| Compound | Symmetry | Case | measured | Method | Remark | Result |
|---|---|---|---|---|---|---|
| Ga8Sn3Te17 | P4 | - | - | r2SCAN+rVV10 | - | density 5.80 g/cm³; energy above competing phases 34 meV/atom; cohesive energy 3.07 eV/atom |
| Cu₃SiAsSe₃ | Pmn2₁, No. 31 | - | - | r2SCAN, from the Fermi surface | - | mean plasma frequency 2.68 eV |
| ZnCoSe2 | P-4m2 | temperature: 300 | - | r2SCAN meta-GGA | - | share of the heat-carrying phonons' scattering that is by four-phonon collisions at 300 K by the Boltzmann equation in r2SCAN 13.3 %; free path beyond which half of the heat is carried at 300 K by the Boltzmann equation in r2SCAN 146.5 nm |
| Cs2KBa2W2O8(AsO4) | P-1 | - | - | r2SCAN0 | without LO-TO splitting | highest zone-center phonon 987 cm⁻¹ |
| Ti₅Si₃ | I4/mcm, No. 140 | - | Ti5Si3 (hexagonal, P63/mcm): density = 4.32 g/cm³ (X-ray density) | r2SCAN meta-GGA | - | density 4.43 g/cm³; cohesive energy 5.45 eV/atom; states at Fermi level 0.581 per eV per atom |
| HfTi₂Nb₄Mo(10-17) | R-3m, No. 166 | - | - | r2SCAN meta-GGA | - | surface energy 2.20 J/m² |
| Na₄Li₈Sn₃Sb | I4/mmm, No. 139 | - | - | r2SCAN meta-GGA | - | contrast of the reflectance between polarisations at 633 nm 2 points; mean ε2 of the transitions between bands from 800 to 2500 nm 13.8; mean absorption of a small sphere in water from 700 to 1350 nm 27.3 μm² per μm³; mean absorption of a small sphere in water from 400 to 700 nm 4.7 μm² per μm³ |
| Zn₂Pt₂SnO₈ | Cmc2₁, No. 36 | - | - | HSE06 hybrid DFT | - | computed band gap 3.07 eV |
| Co2NiPt | Cmcm | - | - | r2SCAN meta-GGA | - | bulk modulus 227 GPa |
| PdS₂ | Pnnm, No. 58 | - | PdS2 (orthorhombic, Pbca): density = 4.71 g/cm³ | r2SCAN meta-GGA | - | density 4.66 g/cm³; energy above competing phases 62 meV/atom; cohesive energy 3.62 eV/atom |
| LiBeN | P4/nmm | - | LiBeN (P21/c): volume = 8.58 Å³/atom (diffraction) | vdW-DF3-opt2 | - | volume 7.1 Å³ per atom |
| DyScRhAg(311) | F-43m, No. 216 | - | - | DFT (PBEsol) | - | surface energy 1.39 J/m² |
| Co4SiP3 | Pm | - | - | r2SCAN meta-GGA | - | volume 11.3 Å³ per atom |
| IrTe₂ | P-3m1, No. 164 | - | density = 10.3 g/cm³ (X-ray density) | optB88-vdW | - | density 9.80 g/cm³; energy above competing phases 21 meV/atom; states at Fermi level 0.64 per eV per atom |
| Co3Ni | P63/mmc | - | - | G₀W₀@PBEsol | - | lifetime of electrons at 2 eV by G0W0 from PBEsol 3.0 fs; inelastic mean free path of electrons at 2 eV by G0W0 from PBEsol 2.8 nm; inelastic mean free path of electrons at 5 eV by G0W0 from PBEsol 1.3 nm; lifetime of holes at 2 eV by G0W0 from PBEsol 2.5 fs; inelastic mean free path of holes at 2 eV by G0W0 from PBEsol 0.5 nm; ratio of majority to minority electrons' paths at 2 eV by G0W0 from PBEsol 9.4 |
| ordered ZnI₂.₅Cl₀.₅(11-4) | C2/c, No. 15 | - | - | r2SCAN meta-GGA | - | surface energy 0.13 J/m² |
| PmMgGe | I4/mmm, No. 139 | - | - | r2SCAN meta-GGA | - | volume 23.5 Å³ per atom |
| BeAl₂S₄ | Fd-3m, No. 227 | - | - | HSE06 hybrid DFT | - | computed band gap 3.16 eV |
| Li₃PtGe₂ | I4₁/amd, No. 141 | - | - | DFT (PBEsol) | - | density 7.18 g/cm³; energy above competing phases -42 meV/atom; states at Fermi level 0.25 per eV per atom |
| MgMnF₄ | P2₁/c, No. 14 | - | - | Boltzmann equation in r2SCAN+U | - | share of the lattice thermal conductivity that is tunnelling between modes at 300 K by the Boltzmann equation in r2SCAN+U 8.55 %; mean width of the phonons, as a share of their frequency, at 300 K by the Boltzmann equation in r2SCAN+U 2.36 % |
| AgCuSc₂Te₄ | R3m, No. 160 | temperature: 900, bands: hse06, carriers: electrons, doping: 19 | - | strained cells' levels (r2SCAN, without spin-orbit coupling) | - | electrons' deformation potential 1.4 eV |
| In₃BO₃ | P6₃/m, No. 176 | - | - | r2SCAN+rVV10 | - | volume 15.6 Å³ per atom |
| Cu3AsS4 | Pmn21 | - | volume = 18.37 Å³/atom (diffraction) | r2SCAN meta-GGA | - | volume 18.1 Å³ per atom |
| Ca2Lu3Zn2N5 | I4/mmm | - | - | r2SCAN meta-GGA | - | shear modulus 76 GPa; Young's modulus 186 GPa |